| Compound | Symmetry | System | Functional | Remark | Result | experiment |
|---|---|---|---|---|---|---|
| Ir6Zn3Zr2Al | Immm | - | PET-OMat-S (machine-learned potential) | - | enthalpy of formation -0.65 eV per atom | - |
| Y3Cu2 | Cmmm | - | r2SCAN | - | enthalpy of formation -0.18 eV per atom | - |
| Au2Te2S | C2/m | - | PBEsol | - | Debye temperature Θ_D from the average sound velocity 103.1 K | - |
| Hf2MoCu | Fm-3m | - | PBEsol | - | K_0 162 GPa | - |
| K2TlVSe4 | I-42m | - | AM05 | doubtful: it includes the strain energy of another functional's geometry | enthalpy of formation -0.83 eV per atom | - |
| ZnO | P63mc | - | HSE03 | - | calculated E_g 2.16 eV | ZnO (hexagonal): band gap = 3.3 eV (298 K, direct, approximate) |
| TaNb5N6 | R32 | - | PBEsol | - | min. optical phonon freq. at Γ (imag. as negative) 190.4 cm^-1 | - |
| Mo3N | P-6m2 | - | PBEsol | - | DOS near E_F (about ±0.2 eV) 1.129 states/eV per atom; average v_F 2.948 10⁵ m/s | - |
| ZnSnTeO6 | P312 | - | PBEsol | - | K_0 132 GPa | - |
| wurtzite BeTe | - | - | N12-SX | - | calculated E_g (direct) 3.492 eV | BeTe (F-43m): smallest direct gap = 4.2 eV |
| MgIn2P2 | P63/mmc | - | PBEsol | without LO-TO splitting | maximum zone-center phonon frequency (no LO-TO splitting) 285 cm^-1 | - |
| YAu3Ge | P4mm | - | AM05 | - | average volume per atom 19.7 Å³/atom | - |
| Hf5NbPd2 | I4/mmm | - | SevenNet-l3i5 (machine-learned potential) | - | Debye temperature Θ_D from the average sound velocity 173.1 K | - |
| Ag2W3Mo3O16 | C2 | - | SevenNet-l3i5 (machine-learned potential) | - | K_0 136 GPa | - |
| LaCoAl5 | P4/mmm | at 4.5 GPa | MACE-MPA-0 (machine-learned potential) | - | average volume per atom 17.6 Å³/atom | - |
| hexagonal GaP | - | - | r2SCAN | without LO-TO splitting | maximum zone-center phonon frequency (no LO-TO splitting) 375 cm^-1 | GaP (zincblende, F-43m): highest zone-centre phonon = 365 cm⁻¹ (quoted experimental phonon frequency) |
| ordered In0.6Al0.4P0.4Sb0.6 | R3m | - | HSE06 | - | calculated E_g 0.29 eV | - |
| W2TiSi2C5 | R3m | +3% uniaxial strain along [0001], other dimensions held | HSE12s+SOC | - | calculated E_g 0.00 eV | - |
| Ag3LiS2 | R-3m | - | r2SCAN | doubtful: it relaxed to a cell whose proportions differ from the given one's by over 8% | electron effective mass 0.61 m₀ | - |
| B-Ta2O5 | - | -0.5% (001) biaxial strain | PET-OMAD-S (machine-learned potential) | - | strain energy per atom 0.461 meV per atom; mean in-plane normal stress in the tension-positive convention -1.277 GPa | - |
| Ba3Ca3Se5S | Cm | - | r2SCAN | - | mean S–neighbor distance (6 nearest neighbors) 3.082 Å; mean Se–neighbor distance (6 nearest neighbors) 3.142 Å | - |
| Nb6RhPt | Pm-3 | - | PET-OMAD-S (machine-learned potential) | - | K_0 190 GPa | - |
| ZrCo3B | Pm-3m | - | LDA | - | Poisson's ratio (Voigt–Reuss–Hill average) 0.305; polycrystalline P-wave velocity 6.824 km s⁻¹; v_t (polycrystal) 3.616 km s⁻¹; Debye temperature Θ_D from the average sound velocity 542.2 K | - |
| Rb5LiSOTe | P4mm | - | r2SCAN+D3(BJ)-ATM | - | mean clamped-ion dielectric constant 2.966; static refractive index n(0) averaged over directions 1.722 | - |